- Ga<sub>2</sub>PdRhTi<sub>2</sub> in P-6m2: vdW-DF3-opt1 D(E) averaged from about 0.2 eV below to about 0.2 eV above E<sub>F</sub> 0.486 states/eV per atom
- Pt<sub>2</sub>YLa in Amm2: PBEsol (remark: without LO-TO splitting) maximum zone-center phonon frequency (no LO-TO splitting) 154 cm-1
- MoWSi<sub>4</sub> in P4/mmm: WC D(E) averaged from about 0.2 eV below to about 0.2 eV above E<sub>F</sub> 0.087 states/eV per atom
- InTi<sub>3</sub>N in Pmmm, in the Zr<sub>3</sub>InN lattice: PBEsol calculated band-gap energy 0.00 eV
- YSI in Pmmn: optB88-vdW lowest zone-center optical phonon frequency (negative if imaginary) 40.21 cm-1
- Au<sub>2</sub>Nb<sub>3</sub> in I4/mmm, -2.4% biaxial strain parallel to (001): r²SCAN D(E) averaged from about 0.2 eV below to about 0.2 eV above E<sub>F</sub> 0.682 states/eV per atom, energy relative to the unstrained structure 18.31 meV atom⁻¹, average in-plane stress (tensile positive) -6.766 GPa
- InAg<sub>2</sub>Au<sub>2</sub> in C2/m: SevenNet-l3i5 (machine-learned potential) bulk elastic modulus 97 GPa
- Hg<sub>2</sub>Cd<sub>3</sub>MgS<sub>6</sub> in P3m1: N12 (remark: doubtful) low-frequency dielectric constant 12.1
- half-Heusler ZrIrAs in F-43m: PET-OMat-S (machine-learned potential) formation energy -0.92 eV/atom
- V<sub>3</sub>WC<sub>4</sub> in Pmm2: PBEsol V/N 9.4 Å³/atom
- ZnHOF in R3m, initial space group Cm: SOGGA11 V/N 11.9 Å³/atom; vs experimental value: ZnHOF (Pnma): volume = 9.38 Å³/atom (diffraction)
- Sr3Ga2SnSi in Imm2: r²SCAN cell parameter a 4.315 Å, unit-cell parameter b 4.860 Å, lattice parameter c 19.33 Å, ρ<sub>calc</sub> 4.499 g/cm3, avg. NN distance r<sub>NN</sub> 2.880 Å, minimum distance from Sn to its nearest neighbors 2.665 Å
- CaSrRbO<sub>6</sub>I in R3: r2SCAN+D4 low-frequency dielectric constant 8.6
- SrHN in I4mm: r²SCAN (remark: without LO-TO splitting) maximum zone-center phonon frequency (no LO-TO splitting) 3324 cm-1
- BeZn4S5 in I-4m2, +1.2% biaxial strain in the (001) plane: PBEsol V/N 18.3 Å³/atom
- silver chloride in P4<sub>2</sub>/mnm: HSEsol calculated band-gap energy 2.49 eV; vs experimental value: AgCl (phase not stated): band gap = 3.2 eV (50 K)
- Al<sub>4</sub>Ni<sub>2</sub>TaTi in Pmm2, -1% [001] uniaxial strain: HSE06 V/N 14.2 Å³/atom
- W<sub>5</sub>Ta in Cmmm, under 1.5 GPa pressure: PBEsol lowest zone-center optical phonon frequency (negative if imaginary) 150.1 cm-1
- Cu<sub>2</sub>ScLuO<sub>2</sub>Te<sub>2</sub> in P4mm: PBEsol effective mass of electrons 1.52 mₑ
- AlGaIn2P4 in Pm, uniaxial strain ∥ [010]: -3%: HSE06 (remark: without LO-TO splitting) maximum zone-center phonon frequency (no LO-TO splitting) 428 cm-1
- Ta<sub>2</sub>CSe<sub>2</sub> in R-3m: HSE03 D(E) averaged from about 0.2 eV below to about 0.2 eV above E<sub>F</sub> 0.198 states/eV per atom
- PbBeGe<sub>2</sub>P<sub>4</sub> in I-4: r²SCAN formation energy 0.05 eV/atom
- Al<sub>2</sub>Ga<sub>2</sub>As<sub>3</sub>Sb in Fmm2: HSE06 calculated band-gap energy 1.33 eV
- Pt<sub>4</sub>Ti<sub>2</sub>HfSb<sub>4</sub> in I-42m: PBEsol calculated lowest direct band-gap energy E<sub>dir</sub> 1.099 eV